DFT results

- AgCuCdSnSe₄ in I-4, #82: the study of doping limits (r2SCAN, against HSE06's band edges) p-type doping limit above the valence-band top 0.26 eV, n-type doping limit below the conduction-band bottom -0.05 eV
- MoZnAl2 in I4/mmm: RPA on RPBE's orbitals, for r2SCAN's lowest face surface energy by the RPA 2.04 J/m²
- In₂₄VSi₁₁S₃₆ in P1, #1: r2SCAN+rVV10 density 3.92 g/cm³, energy above competing phases 107 meV/atom, cohesive energy 3.80 eV/atom
- Mg7CrO2(O2)7 in P1: r²SCAN largest atomic moment 2.17 μB, magnetisation 0.00 T, lead of parallel spins over the best other order -2 meV per magnetic atom
- BaSbBr in P21/m, neutral Br vacancy: r2SCAN+rVV10 change of the net moment by a vacancy 0.00 μB
- tetragonal LaVO₄ in I4₁/amd, #141: r²SCAN static permittivity 12.0
- Lu₂V₂O₇ in C2/m, #12: r2SCAN+rVV10 volume 13.7 Å³/atom
- Pt₂PdSi in Cmcm, #63, (110) slab: r²SCAN surface energy 1.63 J/m2
- MgSnO₃ in Cmcm, #63: r2SCAN+rVV10 energy of formation -2.24 eV/atom
- CeNi in Cmcm, #63, (010) slab: r²SCAN (remark: on (010), with the saddle 0.70 eV below the gas) barrier to splitting gaseous H2O in r2SCAN 0.00 eV
- KCu₂VSe₄ in Ama2, #40: r²SCAN electronic permittivity by r2SCAN 6.46
- ordered ZnSe₀.₂S₀.₈ in I-4m2, #119: r²SCAN energy of formation -0.95 eV/atom
- Mg₂SnGeN₄ in Pmn2₁, #31: HSE06 with spin-orbit coupling where it matters, at 300 K density-of-states mass of the electrons in HSE06 0.22 mₑ
- ordered Hf₀.₂₅Ti₀.₇₅N in Cmmm, #65: r²SCAN elongation of the equilibrium shape 1.02, flatness of the equilibrium shape 1.004, share of the equilibrium shape on its main form of face 67 %, mean surface energy of the equilibrium shape 1.51 J/m², formation energy of a 5 nm particle -1.765 eV per atom, sphericity of the equilibrium shape 0.81
- MgC₂ in P4₂/mnm, #136: r2SCAN+rVV10 density 2.12 g/cm³, energy above competing phases 313 meV/atom, cohesive energy 5.43 eV/atom; vs measured: density = 2.07 g/cm³ (tetragonal)
- Ba₂₄W₇O₄₂(SO₆) in Fm-3m, #225: r²SCAN theoretical band gap 2.67 eV
- YBi2O4Br in P4/mmm: r²SCAN static permittivity behind the polarons 24.0, mean energy of the longitudinal polar phonons 44 meV
- Cd₃₁RuSe₃₂ in P1, #1, (100) slab: r²SCAN surface energy 0.30 J/m2
- Fe2Pd5 in I4/mmm: r²SCAN bulk modulus 179 GPa
- La₄S₃I in P6₃/mmc, #194: r²SCAN volume 27.7 Å³/atom
- WRh₇ in Cmmm, #65: r²SCAN mean surface energy of the equilibrium shape 2.53 J/m², flatness of the equilibrium shape 1.01, elongation of the equilibrium shape 1.11, sphericity of the equilibrium shape 0.95, formation energy of a 5 nm particle 0.112 eV per atom
- NaSrSb in Pnma, #62: r²SCAN density 4.01 g/cm³, energy above competing phases 7 meV/atom, cohesive energy 2.83 eV/atom
- Cs2PtAs2 in Cmcm, (100) surface: r²SCAN surface energy 0.32 J/m2
- TiSn₁₅S₃₂ in R-3m, #166: r2SCANh theoretical band gap with spin-orbit coupling 1.82 eV, density 4.23 g/cm³, energy above competing phases 17 meV/atom
- ZnSiSb2 in I-42d: HSE06 theoretical band gap 1.18 eV
- pyrophanite (MnTiO₃) in R-3, #148, ion: Cu, by: interstitial, directions: 1: a learned potential (on structures that it relaxed and DFT didn't) migration barrier for interstitial Cu along the easiest path, by a learned potential 0.641 eV
- MoAl₃₁Sb₈As₂₄ in Cm, #8: HSEsol volume 24.1 Å³/atom
- Nd₂AgSe in R-3m, #166: r2SCAN+rVV10 (remark: 4f moments left out) net moment 0.00 μB/atom
- HfCoCu in Cmcm, #63: r²SCAN density 11.84 g/cm³, energy above competing phases 107 meV/atom, cohesive energy 5.20 eV/atom, states at Fermi level 0.73 per eV per atom
- ordered Sr₀.₂₅Ca₀.₇₅O in I4/mmm, #139, (001) slab: r²SCAN surface energy 0.73 J/m2
- Ti₅Al₂C₃ MAX phase, (01-15) slab: PBEsol surface energy 2.34 J/m2
- UB₄ in P4/mbm, #127: r2SCAN+rVV10 volume 10.0 Å³/atom; vs measured: volume = 9.97 Å³/atom (diffraction)